Computed values

Within r²SCAN+rVV10, La2Ag3Pd (space group #25) (keeping the La2Ag3Ni lattice) is found to have an average DOS within approximately ±0.2 eV of the Fermi level of 0.699 states/eV per atom.
Hf4TiAl3 (space group Fmmm) (+1.5% biaxial strain in the (001) plane) was studied in r²SCAN, where its unit-cell parameter a equals 6.248 angstrom, its lattice parameter b equals 8.049 angstrom, its unit-cell parameter c equals 12.17 angstrom, its density ρ equals 9.145 g/cm3, its mean nearest-neighbour distance equals 2.949 angstrom and its d_min(Ti–first shell) equals 2.964 angstrom.
Within r²SCAN, ZrTiCu (space group #65) is found to have a bulk modulus B of 121 GPa.
Within r²SCAN+rVV10, CO2 (space group R-3c) is found to have a density ρ of 1.810 g/cm3, a mean nearest-neighbour distance of 1.161 angstrom and a minimum distance from C to any other atom of 1.160 angstrom. When CO2 (solid, Pa-3) is measured, the density is 1.627 g/cm³ (143 K).
AsCu3 (space group #221) was studied in GGA-PBEsol, where its average DOS within approximately ±0.2 eV of the Fermi level equals 0.289 states/eV per atom.
Hf2NbSb (space group #40) (keeping the Ti2NbSb lattice) was studied in r²SCAN, where its mean nearest-neighbour distance equals 2.688 angstrom and its mean distance between the hafnium site and the 14 closest atoms equals 3.041 angstrom.
Within MACE-MPA-0 (machine-learned potential), Hf2Zr2Al3 (space group #191) (+2% isotropic strain within the (0001) plane) is found to have a total energy per atom referenced to zero strain of 9.607 meV/atom and a mean in-plane stress σ∥ (positive = tensile) of 3.845 GPa.
Within GW (G₀W₀@r²SCAN), Pb4CdS3Se2 (space group #139) is found to have a theoretical lowest direct bandgap of 1.036 eV.
Within MS-B86bl, TiCrP (space group #189) (+0.8% isotropic strain within the (0001) plane) is found to have an average DOS within approximately ±0.2 eV of the Fermi level of 0.513 states/eV per atom, a total energy per atom referenced to zero strain of 1.917 meV/atom and a mean in-plane stress σ∥ (positive = tensile) of 3.245 GPa.
Rh2Pt7 (space group #162) was studied in r²SCAN, where its theoretical bandgap equals 0.0 eV.
Within LDA, MgAg2Sn (space group P4/mmm) is found to have a volume per atom of 18 A^3/atom.
Within r²SCAN-L, NbCo2Pt (space group P4/mmm) is found to have an E_f of -0.3 eV atom⁻¹.
Within PET-OMAD-S+D3(BJ) (machine-learned potential), C6H4BCl3N2Se (space group #12) (at a pressure of 6 GPa) is found to have a volume per atom of 11 A^3/atom. Measurements on C6H4BCl3N2Se (C2/m) at ambient pressure find a volume of 14.43 Å³/atom (296 K, diffraction).
W2Ru2Cu3Ni (space group #47) was studied in HSE (remark: doubtful: it includes the strain energy of another functional's geometry), where its configurational energy (Fmmm ordering taken as zero) equals -1.967 meV/atom.
Within GGA-PBEsol, Ta2PdSb3 (space group #115) (keeping the Hf2PdSb3 lattice) is found to have an average DOS within approximately ±0.2 eV of the Fermi level of 0.719 states/eV per atom, a G_VRH of 48.42 GPa, a polycrystalline Young's modulus (Hill) of 125.2 GPa, a C11 of 138.0 GPa, a C12 of 82.93 GPa and a C13 of 70.91 GPa.
La3Al4Ge2 (space group #12) was studied in GGA-PBEsol, where its average DOS within approximately ±0.2 eV of the Fermi level equals 0.375 states/eV per atom, its G_VRH equals 55.53 GPa, its polycrystalline Young's modulus (Hill) equals 133.2 GPa, its νH equals 0.200, its polycrystalline P-wave velocity equals 5.293 km/s and its S-wave velocity of the polycrystalline material equals 3.243 km/s.